Formula & Symmetry & System & experiment & Theory & Volume per atom [Å3/atom] \\
\hline
Heusler GaNi$_{2}$Ti & Fm-3m & - & volume 12.71 Å³/atom (diffraction) & PET-OMat-S (machine-learned potential) & 12.7 \\
hexagonal Au$_{3}$Ni & P6$_{3}$/mmc & - & - & revTPSS & 15.4 \\
tetragonal AuPd$_{2}$Sn & P4/mmm & - & - & PBEsol & 16.4 \\
hexagonal S$_{2}$Te$_{2}$TiW & P-6m2 & -1% [11-20] uniaxial strain & - & optB88-vdW & 22.5 \\
cubic Ir$_{3}$Ru & Pm-3m & - & - & MACE-MPA-0 (machine-learned potential) & 14.3 \\
tetragonal AuBa$_{2}$ & I4/mmm & - & - & MACE-MPA-0 (machine-learned potential) & 42.7 \\
K2NiF4-type dicalcium silicate & - & - & Ca2SiO4 (P21/c): volume 12.24 Å³/atom (diffraction) & MACE-MPA-0 (machine-learned potential) & 10.9 \\
CaNiPN & P4/nmm & - & - & revTPSS & 13.4 \\